formula	space group	case	experiment	theory	remark	result
Ga$_{4}$BSb$_{5}$	Imm2	on the lattice of Al4BSb5	-	HISS+SOC	-	calculated smallest direct gap 0.689 eV
CaLaAuIn	F-43m	-	-	vdW-DF-cx	without LO-TO splitting	highest zone-center phonon 169 cm-1
WGeSi	C2/m	-	-	DFT (LDA)	-	density of states within about 0.2 eV of the Fermi level 0.165 states/eV per atom
VIr	C2/m	-	VIr (P4/mmm): volume = 14.00 Å³/atom (diffraction)	vdW-DF3-opt2	-	volume 13.7 Å³/atom